Calculated properties

compound & space group & case & theory & remark & result & experiment \\
\hline
rock-salt ScSe & Fm-3m & (110) surface, 21.0 Å film & HISS & doubtful: it includes the strain energy of another functional's geometry & γ$_{surf}$ 0.82 J m-2 & - \\
In$_{5}$Al$_{2}$N$_{2}$P$_{5}$ & Imm2 & neutral aluminum monovacancy (next to 4 P), supercell of 28 atoms & N12 & doubtful & net spin magnetisation per cell 0.029 μ_B; largest local magnetic moment (spin contribution) 0.003 μ_B & - \\
Hf$_{3}$Zr$_{5}$N$_{8}$ & P$\bar{1}$ & neutral zirconium monovacancy (site 2 of 3), relative to the pure elements, supercell of 32 atoms & PET-MAD-S 1.6 (machine-learned potential) & - & E$_{f}$ 2.43 eV & - \\
Cs₂PdI₂Br₄ & #139 & S at the Br position, 1 in 16 & PBEsol & - & energy of substitution 1.95 eV & - \\
Rb$_{2}$PdO$_{2}$ & Cmc2$_{1}$ & barium substitutional on rubidium (4-fold site), substituted fraction x = 1/12 & PBEsol & - & net spin magnetisation per cell 1 μ_B; largest local magnetic moment (spin contribution) 0.235 μ_B & - \\
SnGe$_{3}$ & R$\bar{3}$m & aluminum substitutional on tin, substituted fraction x = 1/8 & HSE06 & doubtful: it includes the strain energy of another functional's geometry & energy of substitution 0.05 eV & - \\
chalcopyrite ZnGeAs$_{2}$ & - & silicon substitutional on germanium, substituted fraction x = 1/10 & HSE06 & - & calculated widest DOS gap near the Fermi level E$_{F}$ 1.149 eV; calculated energy separation between the highest filled and lowest empty states 1.149 eV & undoped ZnGeAs2 (chalcopyrite, I-42d): band gap = 1.15 eV (300 K) \\
MoGeSi & P4/nmm & (100)-oriented surface, 13.6 Å thin film & PBEsol & - & γ$_{surf}$ 2.22 J m-2 & - \\
LaTiSnO$_{6}$ & I$\bar{4}$ & - & r2SCAN & - & calculated band gap E$_{g}$ 0.00 eV & - \\
CsLiI$_{2}$ & P4/nmm & neutral lithium monovacancy, relative to the pure elements, supercell of 64 atoms & MACE-MPA-0 (machine-learned potential) & - & E$_{f}$ 1.54 eV & - \\
Y$_{2}$CrFe$_{3}$Co$_{2}$C$_{2}$ & Fmmm & - & PBEsol & - & average volume per atom 11.8 Å^3/atom & - \\
Ti$_{3}$Pd$_{5}$ & P4/mmm & vanadium substitutional on palladium (next to 5 Pd and 5 Ti), substituted fraction x = 1/20 & r2SCAN & - & lattice constant a 3.267 Å; unit-cell parameter c 11.54 Å; avg. dopant–NN distance (10 neighbors) 2.759 Å; volumetric strain based on volume per atom 0.293 % & - \\
ZrTiN$_{2}$ & I4$_{1}$/amd & (001)-oriented surface, 4.4 Å thin film & PBEsol & - & γ$_{surf}$ 1.59 J m-2 & - \\
Sc$_{2}$MnRh$_{3}$ & Cmmm & (010)-oriented surface, 13.1 Å thin film & HSEsol & - & work function 3.95 eV & - \\
CaTiN$_{2}$ & Pmmn & (100)-oriented surface, 7.2 Å thin film & HSE06 & - & calculated minimum direct energy gap 3.060 eV & - \\
Ba$_{2}$CdBi$_{2}$ & Cmc2$_{1}$ & (100)-oriented surface, 7.5 Å thin film & r2SCAN+rVV10 & - & electron affinity χ 3.23 eV & - \\
AlB2-type TaB2 & P6/mmm & P substituting for B, 1 in 16 & MS2 & - & density of electronic states g(E) within roughly 0.4 eV on either side of the Fermi level 0.345 states/eV per atom & - \\
Hf$_{4}$RhPd & Cmmm & (010)-oriented surface, 10.5 Å thin film & LDA & doubtful: it includes the strain energy of another functional's geometry & γ$_{surf}$ 2.90 J m-2 & - \\
Pd$_{2}$CuIn & P4/mmm & neutral boron interstitial defect, relative to the pure elements, supercell of 32 atoms & mBEEF & doubtful: it includes the strain energy of another functional's geometry & E$_{f}$ 0.48 eV & - \\
CdZnO2 & Cmmm & Al substituting for Cd, 1 in 8 & r2SCAN & - & lattice constant a 7.869 Å; unit-cell parameter b 8.501 Å; unit-cell parameter c 3.383 Å; avg. dopant–NN distance (4 neighbors) 1.805 Å; volumetric strain based on volume per atom -2.720 % & - \\
Sc6SbSe5 & C2/m & (010) surface, 17.4 Å film & PBEsol & - & γ$_{surf}$ 0.96 J m-2 & - \\
Ti$_{6}$GeSi$_{2}$ & P31m & - & HSE06 & - & density of electronic states g(E) within roughly 0.4 eV on either side of the Fermi level 0.445 states/eV per atom & - \\
CaLaCo4P4 & P4/mmm & - & r2SCAN+SOC & - & calculated band gap E$_{g}$ 0.00 eV & - \\
MnCoGe & P$\bar{6}$2m & - & HSE06 & - & magnetic moment 1.56 Bohr magnetons per atom & MnCoGe (orthorhombic TiNiSi-type, Pnma): saturation moment per atom = 1.287 μB (literature measurement) \\
BaRh2GeP & - & (100) film, about 8 Å thick, with Ru for the outermost Rh & HISS & - & density of electronic states g(E) within roughly 0.2 eV on either side of the Fermi level 0.276 states/eV per atom & - \\
FeTi$_{2}$O$_{5}$ & Cmcm & (001)-oriented surface, 20.0 Å thin film & r2SCAN+rVV10 & doubtful: it includes the strain energy of another functional's geometry & γ$_{surf}$ 1.42 J m-2 & - \\
Nb6Si5 & C2/c & - & HSE06 & - & density of electronic states g(E) within roughly 0.4 eV on either side of the Fermi level 0.405 states/eV per atom & - \\
NiPt & - & (001) film, roughly 8 Å in thickness, outermost Ni sites occupied by Fe & r2SCAN & - & density of electronic states g(E) within roughly 0.2 eV on either side of the Fermi level 0.753 states/eV per atom; spin polarisation of the electronic states near the Fermi level -59.46 %; largest local magnetic moment (spin contribution) 3.417 μ_B & - \\
In$_{2}$AlPAs$_{2}$ & Pm & - & PET-OMAD-S (machine-learned potential) & - & average volume per atom 25.4 Å^3/atom & - \\
RbCuTe3 & C2/c & (001) surface, 7.7 Å film & r2SCAN+SOC & - & calculated band gap E$_{g}$ 0.23 eV & - \\
ScMoO4F & C2/m & - & r2SCAN & - & average volume per atom 16.6 Å^3/atom & - \\
SnHgSe$_{2}$ & R3m & neutral selenium monovacancy (next to 3 Hg), supercell of 28 atoms & HSE06+D3(BJ) & - & calculated widest DOS gap near the Fermi level E$_{F}$ 0.411 eV; calculated energy separation between the highest filled and lowest empty states 0.411 eV & - \\